{"formula": "Al₂PAs", "sg": "#115", "xc": "HSE06@PBE", "theoretical band gap [eV]": 1.88}
{"formula": "CoNi₂Si₆", "sg": "#164", "case": "sheared by +4.5% between the [11̄00] and [0001] axes", "xc": "PBE", "theoretical band gap [eV]": 0.00}
{"formula": "tetragonal BiOBr", "sg": "P4/nmm", "xc": "LDA", "theoretical band gap [eV]": 2.00, "experiment": "optical gap 2.72 eV (powder, Kubelka-Munk plot, indirect (exponent 1/2), UV-vis diffuse reflectance)"}
{"formula": "Ni₂NBr", "sg": "#156", "case": "at a pressure of 20 GPa", "xc": "revPBE", "theoretical band gap [eV]": 0.00}
{"formula": "MgZnO₂", "sg": "#187", "case": "under biaxial strain of -2.25% in the (101̄0) plane", "xc": "PBEsol", "theoretical band gap [eV]": 1.14, "experiment": "Mg0.5Zn0.5O (alloy): band gap 4.5 eV (film)"}
{"formula": "In₃GaTe₂Se₂", "sg": "#22", "case": "uniaxial strain ∥ [001]: -2%", "xc": "HSE06", "theoretical band gap [eV]": 0.47}
{"formula": "YZn", "sg": "#221", "case": "lattice fixed to that of LaZn", "xc": "PBEsol+SOC", "theoretical band gap [eV]": 0.00, "experiment": "unstrained YZn (Pm-3m): band gap 0 eV (a metal, no gap)"}
{"formula": "SnGeS₃Se", "sg": "#156", "xc": "PBE+D3(BJ)", "theoretical band gap [eV]": 0.00}
{"formula": "magnesium bromide (MgBr₂)", "sg": "#136", "xc": "GW (G0W0@PBE)", "theoretical band gap [eV]": 5.33, "experiment": "MgBr2 (P-3m1): band gap 8.2 eV"}
{"formula": "Janus SnSSe", "sg": "#156", "xc": "HSE06", "theoretical band gap [eV]": 1.36, "experiment": "SnSSe (alloy, P-3m1): band gap 1.59 eV (nanostructure, diffuse reflectance)"}
{"formula": "Ga2TeSe", "sg": "P-6m2", "case": "-2% uniaxial strain along [11-20]", "xc": "HSE06", "theoretical band gap [eV]": 1.07, "experiment": "GaTe0.5Se0.5 (alloy, monoclinic, C2/m): band gap 1.8 eV (nanostructure, photoluminescence)"}
{"formula": "Mo4S3Se4Te", "sg": "P3m1", "xc": "LDA", "remark": "doubtful: the gap is so narrow that the bands may be crossed or inverted", "theoretical band gap [eV]": 0.08}
{"formula": "SnSiO₄", "sg": "#65", "case": "uniaxial strain ∥ [001]: -0.5%", "xc": "HSE06@PBE", "theoretical band gap [eV]": 3.69}
{"formula": "zinc-blende SiGe", "sg": "F-43m", "xc": "HSE06", "theoretical band gap [eV]": 1.15, "experiment": "Si0.5Ge0.5 (alloy, amorphous): optical gap 1.43 eV (film, hydrogenated a-Si,Ge:H, about 50 at.% Ge, magnetron sputtered, Tauc plot)"}
{"formula": "AgCuCr₂O₄", "sg": "#12", "case": "sheared by +2.25% between the [100] and [010] axes", "xc": "PBE+rVV10L+U", "theoretical band gap [eV]": 1.80}
{"formula": "NbTiCr2N2", "sg": "P4mm", "xc": "r²SCAN", "theoretical band gap [eV]": 0.00}
{"formula": "Sr2CuSbO6", "sg": "Fm-3m", "xc": "PBE+U", "theoretical band gap [eV]": 0.00}
{"formula": "MgBi", "sg": "#187", "case": "+2% (0001) biaxial strain, out-of-plane dimension fixed", "xc": "PBE", "theoretical band gap [eV]": 0.00}
{"formula": "ZrTi₂SnS₈", "case": "two-dimensional crystal, in-plane εxx = εyy = +1%", "xc": "GFN1-xTB (tight binding)", "theoretical band gap [eV]": 0.55}
{"formula": "Ge2Sn", "sg": "P3m1", "case": "-2.25% biaxial strain in the (0001) plane, other dimensions held", "xc": "LDA", "theoretical band gap [eV]": 0.00}
{"formula": "Li2O", "sg": "Fm-3m", "case": "at 16 GPa", "xc": "GLLB-SC", "theoretical band gap [eV]": 9.50, "experiment": "Li2O (Fm-3m) at ambient pressure: band gap 8.0 eV"}
{"formula": "zinc-blende HgSe", "sg": "F-43m", "case": "+4.5% biaxial strain in the (001) plane, other dimensions held", "xc": "PBEsol", "theoretical band gap [eV]": 0.00, "experiment": "unstrained HgSe (F-43m): band gap 0.0 eV (zero-gap material)"}
{"formula": "Ti₃Pt₃GeSi₂", "sg": "#189", "case": "+2% (0001) biaxial strain, out-of-plane dimension fixed", "xc": "PBE", "theoretical band gap [eV]": 0.00}
{"formula": "Ge4SSe2Te", "sg": "Pm", "case": "+1% uniaxial strain along [100]", "xc": "PBE0@PBE", "theoretical band gap [eV]": 1.72}